Simulation summary

Task: estimate the GGA-PBE result for CoFe (space group P21/m).
Answer: mean atomic volume 11.4 A^3/atom
In experiments on CoFe (Pm-3m), the volume is 11.66 Å³/atom (diffraction).

Task: estimate the GGA-PBEsol result for hexagonal AlBC (space group P-6m2, No. 187).
Answer: mean atomic volume 9.4 A^3/atom

Task: estimate the CHGNet 0.3.0 (machine-learned potential) result for orthorhombic SnSiO₄ (space group Cmmm, No. 65) (+1.6% uniaxial strain along [100]).
Answer: mean atomic volume 10.2 A^3/atom

Task: estimate the r²SCAN result for tetragonal NaAgF₂ (space group P4/mmm, No. 123).
Answer: electron effective mass 0.47 m0

Task: estimate the GGA-PBE result for monoclinic GaAlO₃ (space group Cm, No. 8) (+1.5% uniaxial strain along [100]) (remark: doubtful).
Answer: directionally averaged hole effective mass (harmonic mean) 4.182 m0

Task: estimate the GGA-PBE result for rhombohedral CoNi₂Cu (space group R3m, No. 160) (+2.4% uniaxial strain along [11-20]).
Answer: N(E) within ~0.2 eV of E_F 1.116 states/eV per atom, average electron speed at the Fermi level 2.777 10⁵ m/s, spin polarization P close to the Fermi level -67.23 %, largest local spin magnetic moment μ_spin 1.678 μ_B, E(ε) − E(0) 4.404 meV per atom and uniaxial normal stress (compression negative) 4.856 GPa

Task: estimate the r²SCAN+D3(BJ) result for 4H-tin disulfide (space group P6₃mc, No. 186).
Answer: mean atomic volume 23.0 A^3/atom

Task: estimate the WC result for monoclinic Ag₃Au₂InSn₂ (space group Pm, No. 6) (-2.4% uniaxial strain along [001]).
Answer: N(E) within ~0.2 eV of E_F 0.306 states/eV per atom

Task: estimate the GGA-PBEsol result for rhombohedral InAgBr₂ (space group R3m, No. 160) (at 4 GPa).
Answer: change in cell volume -24.91 %

Q: What does GGA-PBEsol give for orthorhombic Cu₂MnSn (space group Cmcm, No. 63) (-2.25% biaxial strain in the (100) plane)?
A: The mean atomic volume is 14.0 A^3/atom.
Experimentally, unstrained Cu2MnSn (Fm-3m) has a volume of 14.72 Å³/atom (diffraction).

Q: What does AM05 give for Hf3Si2 (space group P63/mmc)?
A: The N(E) within ~0.2 eV of E_F is 0.563 states/eV per atom.

Task: estimate the PBEsol+D3(BJ) result for antifluorite lithium telluride.
Answer: mean atomic volume 21.2 A^3/atom
In the lab, it shows a volume of 22.93 Å³/atom (diffraction).

Task: estimate the HSE result for tetragonal lithium niobate (space group P4mm, No. 99).
Answer: calculated direct band gap 4.128 eV
Experimentally, LiNbO3 (R3c) has a smallest direct gap of 4.12 eV (optical absorption).

Q: What does HSE06@PBE give for SnMgO2 (space group Cm)?
A: The calculated band gap is 3.30 eV.

Q: What does GGA-PBE give for RbCuMnN2 (space group P-4m2)?
A: The N(E) within ~0.2 eV of E_F is 0.403 states/eV per atom, the spin polarization P close to the Fermi level is 86.64 % and the largest local spin magnetic moment μ_spin is 2.956 μ_B.

Q: What does DFT-LDA give for hexagonal InBNP (space group P-6m2, No. 187)?
A: The minimum optical phonon frequency ω_min at the Γ point (imaginary modes negative) is -412.9 cm-1.

Q: What does r²SCAN give for rock-salt HfN (space group Fm-3m) (remark: without LO-TO splitting)?
A: The highest optical phonon frequency at Γ is 499 cm-1.

Q: What does GGA-PBE give for HfPd5 (space group F-43m) (at 5 GPa)?
A: The N(E) within ~0.2 eV of E_F is 0.683 states/eV per atom.

Q: What does GGA-PBE give for stannite CZTSe (+1% biaxial strain in the (100) plane) (remark: without LO-TO splitting)?
A: The highest optical phonon frequency at Γ is 211 cm-1.
In experiments on unstrained Cu2ZnSnSe4 (I-4), the highest zone-centre phonon is 236 cm⁻¹ (powder, Raman).

Task: estimate the SCAN result for platinum.
Answer: N(E) within ~0.2 eV of E_F 1.614 states/eV per atom and average electron speed at the Fermi level 4.591 10⁵ m/s

Task: estimate the r²SCAN result for orthorhombic RuCuAl₄ (space group Cmmm, No. 65).
Answer: longest Al bond length in the first coordination shell 3.136 Å

Q: What does PET-OMat-S (machine-learned potential) give for KGdCr2O6 (space group P4/mmm) (-3% biaxial strain in the (001) plane)?
A: The mean atomic volume is 11.0 A^3/atom.

Task: estimate the GGA-PBE result for hexagonal Ru₄GeSi (space group P-6m2, No. 187).
Answer: net magnetization 0.23 μB per atom

Q: What does DFT-LDA give for rock-salt scandium nitride (+3% biaxial strain in the (111) plane)?
A: The mean atomic volume is 11.3 A^3/atom.
Measurements on unstrained ScN (Fm-3m) find a volume of 11.39 Å³/atom (diffraction).

Task: estimate the HSE result for orthorhombic Ba₄Ti₂PtO₁₀ (space group Cmce, No. 64) (+3% uniaxial strain along [010]).
Answer: calculated band gap 3.70 eV

Q: What does MACE-MPA-0 (machine-learned potential) give for tetragonal SrPbZrTiO₆ (space group P4mm, No. 99)?
A: The mean atomic volume is 13.9 A^3/atom.

Task: estimate the PET-OMAD-S (machine-learned potential) result for rhombohedral YSc₄In₂N₇ (space group R3m, No. 160).
Answer: shear modulus (VRH average) 114.1 GPa, isotropic Young's modulus in the Voigt–Reuss–Hill (VRH) scheme 284.3 GPa, C11 363.2 GPa, C12 107.6 GPa, C13 95.19 GPa and C33 353.8 GPa

Q: What does r²SCAN give for trigonal YLuO₃ (space group P3m1, No. 156) (-2% biaxial strain in the (0001) plane) (remark: doubtful)?
A: The E(ε) − E(0) is 11.07 meV per atom.

Q: What does GW (G0W0@PBE) give for BaSrOS (space group P4/mmm)?
A: The calculated band gap is 2.93 eV.

Q: What does Stillinger-Weber (force field) give for trigonal HgZnTe₂ (space group P3m1, No. 156) (P3m1 order with 17% unlike pairs)?
A: The energy relative to the P3m1 ordering with 33% unlike pairs is 0.006 meV per atom.

Task: estimate the GGA-PBEsol result for orthorhombic NbMo₃ (space group Cmmm, No. 65).
Answer: aggregate shear-wave velocity V_S 3.316 km s⁻¹ and Debye temperature from elastic wave velocities 440.0 K

Task: estimate the GGA-PBEsol result for NaNbS2 (space group P63/mmc) (remark: without LO-TO splitting).
Answer: highest optical phonon frequency at Γ 420 cm-1